Formula  Symmetry  System  Theory  Remark  Result  experimental value
ZrMoSi2C4  P3m1  -  r2SCAN meta-GGA  -  formation energy 0.1 eV per atom  -
Cu7Ag  Fm-3m  -  r2SCAN meta-GGA  -  lattice constant a 7.316 Å; density 9.375 g/cm³; mean distance to the nearest neighbour 2.587 Å  -
GdMgAsO  P4/nmm  -  MACE-MPA-0 (machine-learned potential)  -  elastic constant C44 14.74 GPa; Poisson's ratio (Hill average) 0.327; longitudinal speed of sound in a polycrystal 4.287 km/s; transverse speed of sound in a polycrystal 2.173 km/s; elastic Debye temperature 272.4 K  -
SnCd2STe2  P-3m1  -  rSCAN  -  density of states within about 0.2 eV of the Fermi level 0.144 states/eV per atom  -
CO2  Pnma  at 1 GPa  r2SCAN+D4  -  volume 13 Å³ per atom  CO2 (Pa-3) at ambient pressure: volume 14.82 Å³/atom (150 K, diffraction)
CaZn5O6  P3m1  -  HSE06 hybrid DFT  -  calculated band gap 2.4 eV  -
TaW6Ru  P4/mmm  -  vdW-DF3-opt1  -  formation energy 0.0 eV per atom  -
Ag3BiSe4  I-42m  -  r2SCAN meta-GGA  -  density 6.227 g/cm³; mean distance to the nearest neighbour 2.625 Å; lattice constant a 6.106 Å; lattice constant c 12.14 Å; shortest distance from Bi to another atom 2.713 Å  -
FePtNiSi3  Pmm2  -  PBEsol+DMFT  -  largest lasting moment of a d shell in the paramagnet 0.372 μB; largest instantaneous moment of a d shell 1.690 μB; mass enhancement of the quasiparticles 1.272  -
Ta5WCr4  P4/mmm  at 3 GPa  r2SCAN+rVV10  -  calculated band gap 0.0 eV  -
PuIr2Si2  P4/nmm  -  HSE06 hybrid DFT  not the ground state  calculated band gap 0.0 eV  -
CaRuO4  I41/amd  -  MACE-MPA-0 (machine-learned potential)  -  formation energy -1.7 eV per atom  -